DFT results

* MgZn2WN4 (magnesium zinc tungsten nitride) (I-42m): r²SCAN cell volume per atom 12.4 A^3/atom
* AgTi4SiN2 (P-6m2): HSE06 (remark: without LO-TO splitting) highest Γ-point phonon frequency 605 cm^-1
* Sc6S2Se2Te5 (C2/m): r²SCAN (remark: doubtful) conduction-band effective mass 0.60 m_e
* LaZn2Ga3 (P6/mmm): HSE06 incompressibility 69 GPa
* Ba-Li-Zn compound Ba4LiZn (P4/mmm): PET-OMat-S (machine-learned potential) elastic stiffness coefficient c44 8.45 GPa, VRH Poisson's ratio 0.214, polycrystalline longitudinal sound velocity 2.304 km/s, shear sound speed (polycrystalline) 1.390 km/s, Debye temperature from elastic wave velocities 127.4 K
* MgCd2WO6 (R3), at 5 GPa: DD-RSH-CAM calculated energy band gap 5.15 eV
* TiCu2Si (titanium copper silicide) (P4/mmm): vdW-DF-cx cell volume per atom 12.9 A^3/atom
* RuPbTeO6 (P312), ε_biax = +2% in the (0001) plane: r²SCAN net spin moment 0.22 Bohr magnetons per atom
* monoclinic Ga2Se3, ε_biax = +1.6% in the (001) plane: PBEsol (remark: doubtful) relative permittivity εr (electronic contribution, averaged over directions) 8.281, mean long-wavelength refractive index 2.878 [expt.: unstrained Ga2Se3 (F-43m): refractive index = 2.7 (Wemple-DiDomenico fit to the index from reflectance below the gap); unstrained Ga2Se3 (phase not stated): electronic permittivity = 8.9]
* Nb-Mo compound NbMo (Amm2): r²SCAN volumetric mass density 9.417 g/cc, mean nearest-neighbour distance 2.773 Å, a-axis length 4.542 Å, lattice constant b 6.446 Å, lattice parameter c 9.101 Å, Nb-site bond length averaged over the 14 nearest neighbours 2.973 Å
* Pd-Al compound Pd8Al (I4/mmm): PBEsol elastic stiffness coefficient c33 239.2 GPa, elastic stiffness coefficient c44 88.57 GPa, VRH Poisson's ratio 0.370, polycrystalline longitudinal sound velocity 4.946 km/s, shear sound speed (polycrystalline) 2.244 km/s, Debye temperature from elastic wave velocities 309.6 K
* TaPt2Se5Te (Cm): rVV10 cell volume per atom 23.5 A^3/atom
* Cu2FeBr4 (copper iron bromide) (I-42m): HSE06 volumetric mass density 4.376 g/cc, mean nearest-neighbour distance 2.472 Å, a-axis length 5.779 Å, lattice parameter c 11.42 Å, Br-site bond length averaged over the 3 nearest neighbours 2.478 Å
* CrB3 (chromium boride) (R-3m), keeping the ReB3 lattice: HSE06 (remark: without LO-TO splitting) highest Γ-point phonon frequency 940 cm^-1
* orthorhombic PtSi (Pnma), +2% strain applied along the [001] axis: LDA cell volume per atom 14.9 A^3/atom [expt.: unstrained PtSi (Pnma): volume = 14.95 Å³/atom (diffraction)]
* Nb6CN5 (R32): PET-OMat-S (machine-learned potential) (remark: without LO-TO splitting) highest Γ-point phonon frequency 662 cm^-1